Simulation summary

AM05 run on ilmenite-type LiTaO3 [R-3], (11-20) surface, 5.3 Å film finished: surface energy = 0.67 J/m²
revPBE run on C40 NbSi2 (0001) surface [P6422], 13.1 Å film finished: work function Φ = 3.90 eV; vs experimental value: NbSi2 (P6222): work function = 4.19 eV (298 K)
DFT-PBE run on orthorhombic HfTiNb2O8 [C222] finished: near-Fermi-level density of states (DOS, window half-width ≈ 0.4 eV) = 0.463 states/eV per atom, electron spin polarization in an energy window around EF = 50.89 %, max. atomic spin moment ms = 0.635 μ_B, excess enthalpy over a mechanical mixture of C222 HfTi3O8 and C222 HfNb3O8 = -39.25 meV/atom
PET-OMat-S (machine-learned potential) run on orthorhombic SiO2 [Pna21] finished: mean atomic volume = 15.5 Å3/atom; vs experimental value: SiO2 (P3221): volume = 12.57 Å³/atom (diffraction)
DFT-PBEsol run on monoclinic Sc3YAl2N6 [Cm], substitutional C impurity at the N site (C_N) (site 6 of 6), 8.33% C finished: M_tot per cell = 0.998 μ_B, max. atomic spin moment ms = 0.297 μ_B
WC run on triclinic AlInGaAs3 [P1] finished: CBM effective mass = 0.04 m_0
SCAN run on Tl3AsSe3 [R3m], neutral As-on-Tl antisite, 28-atom cell, from the pure elements (remark: doubtful: it includes the strain energy of another functional's geometry) finished: defect formation energy = 2.05 eV
MEAM (force field) run on tetragonal MnFeNi2 (110) surface [P4/mmm], 5.6 Å film finished: surface energy = 1.94 J/m²
DFT-r2SCAN run on monoclinic CdHfO3 (001) surface [C2/m], 14.1 Å film (remark: doubtful: it includes the strain energy of another functional's geometry) finished: surface energy = 1.01 J/m²
RPBE run on FeB-type TiSi (001) surface, 7.4 Å film (remark: doubtful: it includes the strain energy of another functional's geometry) finished: surface energy = 2.20 J/m²
DFT-r2SCAN run on cubic Ru3Sb [Pm-3m], neutral antisite Ru on the Sb sublattice (Ru_Sb), 32-atom cell finished: near-Fermi-level density of states (DOS, window half-width ≈ 0.4 eV) = 1.317 states/eV per atom
DFT-PBEsol run on rhombohedral CoPd [R-3m], neutral Pd monovacancy (V_Pd), 32-atom cell finished: mean radial displacement of the defect's first coordination shell (positive outward) = -0.059 Å, largest displacement of a host atom = 0.068 Å